DFT results

| Compound | Symmetry | Functional | Formation energy [eV per atom] | experimental value |
|---|---|---|---|---|
| monoclinic Fe₉Si₅O₂₀ | C2 | r2SCAN+U | -2.21 | - |
| tetragonal Y₃Co₂C₂ | I4̄m2 | DFT-PBEsol | -0.34 | - |
| tetragonal NaMnSb | P4/nmm | DFT-PBE | -0.23 | - |
| orthorhombic HfCoGe | Pnma | DFT-r2SCAN | -0.63 | - |
| BeW2O7 | R3 | DFT-r2SCAN | -2.40 | - |
| CuTaF6 | Fm-3m | DFT-r2SCAN | -2.89 | - |
| monoclinic Li₅BiO₅ | C2/m | r2SCANh | -1.76 | - |
| β-Fe₂O(PO₄) | - | DFT-HSE06 | -2.05 | - |
| CsCuBr3 | I4/mcm | r2SCAN+rVV10 | -1.12 | - |
| cubic Cu₃VTe₄ | P4̄3m | DFT-PBE | -0.24 | - |
| Li2Ni3AsO8 | R-3 | r2SCAN+U | -1.47 | - |
| rhombohedral UMo₂Ir₉ | R3̄m | DFT-r2SCAN | -0.41 | - |
| tetragonal Pa₂Rh₆B | P4/mmm | DFT-r2SCAN | -0.94 | - |
| L12 ScAl3 | Pm-3m | DFT-r2SCAN | -0.48 | formation enthalpy -174 kJ/mol (L12 ordered cubic, 300 K) |
| cubic Ti₄Ru₇Sn₄ | P4̄3m | DFT-r2SCAN | -0.59 | - |
| Mg4Cr3O13 | P-43m | r2SCAN+U | -2.14 | - |
| double perovskite Sr₂MgWO₆ | I4/m | r2SCAN+rVV10 | -3.08 | - |
| rhombohedral Zn(NO₃)₂ | R3̄ | r2SCAN+rVV10 | -0.63 | Zn(NO3)2 (Pa-3): formation enthalpy -483.7 kJ/mol (298 K) |
| orthorhombic Be₂BPN₄ | Pmn2₁ | DFT-r2SCAN | -1.16 | - |
| monoclinic K₂TaCl₆ | P2₁/c | r2SCAN+rVV10 | -1.96 | K2TaCl6 (Fm-3m): formation enthalpy -1684 kJ/mol (powder, 298.15 K, National Bureau of Standards evaluation of thermochemical measurements) |
| K4Mn3NiP4 | P-42m | DFT-r2SCAN | -0.58 | - |
| Eu2I3Br | Pmc21 | r2SCAN+rVV10 | -1.97 | - |
| hexagonal BiW₃O₉ | P6/mmm | DFT-r2SCAN | -2.06 | - |
| orthorhombic Li₃Fe₄Se₄ | Cmm2 | DFT-r2SCAN | -0.53 | - |
| tetragonal ZrO₂ | P4/nmm | DFT-PBE | -3.21 | ZrO2 (baddeleyite, P21/c): formation enthalpy -1100.6 kJ/mol (298 K) |
| tulameenite (FePt₂Cu) | - | DFT-r2SCAN | -0.31 | - |
| Zn(OH)2 | Pmn21 | DFT-r2SCAN | -1.24 | Zn(OH)2 (β): formation enthalpy -641.9 kJ/mol, or -1.331 eV/atom (298 K) |
| hexagonal MnPtBe | P6̄2m | DFT-r2SCAN | -0.59 | - |
| trigonal Ni₂PtAl₃ | P3̄m1 | DFT-r2SCAN | -0.79 | - |
| cubic NiInF₃ | Pm3̄m | r2SCAN+U | -2.06 | - |
| tetragonal ordered K₀.₂Li₀.₈Br | I4̄ | r2SCAN+rVV10 | -1.73 | - |
| orthorhombic LiGe₄P₃ | Amm2 | DFT-PBE | -0.12 | - |